First-principles data

HSE06 gives TiZrCoSi2 in F222 a volume of 15.5 Å^3/atom. PBEsol predicts that the (110) surface of tetragonal Fe4Co3Pd in I4_1/amd (8.1 Å thick) has an electronic DOS in a window of about ±0.2 eV centered on the Fermi energy of 0.767 states/eV per atom, an electron spin polarization in an energy window around EF of -61.36 % and a largest atomic spin magnetic moment of 3.020 Bohr magnetons. HSE06 gives In2Al2BAs3P2 in Cm a volumetric mass density of 4.476 g/cm3, a mean distance to the closest neighbouring atom of 2.307 Å, a lattice constant a of 12.86 Å, a unit-cell edge length b of 3.898 Å, a c of 9.749 Å and a β (conventional cell) of 118.1 degrees. r²SCAN predicts that trigonal Mg3Ag2Ga4Al2 in P-3m1 has an electronic DOS in a window of about ±0.4 eV centered on the Fermi energy of 0.263 states/eV per atom. PBEsol+D3(BJ) gives monoclinic Sr2SnS3 in C2/c (remark: doubtful) an electron effective mass of 0.57 m0. SevenNet-0 (machine-learned potential) predicts that α-digallium tetrabromide in Pnna has a ΔEf of -0.90 eV per atom. OFR2 predicts that tetragonal Ti2WSi2 in P4/mbm has a calculated band-gap energy of 0.00 eV. PET-OMat-S (machine-learned potential) gives tetragonal BaFe2Si2 in I4/mmm (remark: without LO-TO splitting) a highest-frequency Γ mode without LO–TO splitting of 404 cm^-1. PBEsol gives triclinic LiC2HO2 in P-1 a volume of 9.7 Å^3/atom. Measurements on it find a volume of 9.79 Å³/atom (120 K, diffraction). HSE06 gives W_As in enargite Cu3AsS4 (1 in every 4 substituted) (remark: doubtful: it includes the strain energy of another functional's geometry) a substitutional energy of 0.10 eV. r²SCAN+D4 predicts that the (10-10) surface of hexagonal CaAg2In in P6_3/mmc (8.2 Å thick) has a surface formation energy of 1.07 J m-2. HSE06 gives the (010) surface of monoclinic Na2Cu2ZrS4 in C2/m (3.7 Å thick) an E_vac − E_VBM of 5.75 eV. r²SCAN predicts that Zn_Cu in monoclinic RbCuTe3 in C2/c (1 in every 6 substituted) (remark: doubtful) has an electronic DOS in a window of about ±0.4 eV centered on the Fermi energy of 0.345 states/eV per atom. HSE06 gives rhombohedral zinc monoxide in R3m a calculated band-gap energy of 2.46 eV. Experimentally, ZnO (P63mc) has a band gap of 3.34 eV. r²SCAN+rVV10 predicts that Cd7S4Se2Te in R3m has a calculated highest occupied to lowest unoccupied eigenvalue gap of 0.188 eV. PBEsol+D3 predicts that Be_i[0] in tetragonal BeCdSe2 in P-4m2 (periodic cell with 32 atoms) has a calculated widest band gap in the vicinity of the Fermi level of 0.785 eV and a calculated highest occupied to lowest unoccupied eigenvalue gap of 0.785 eV.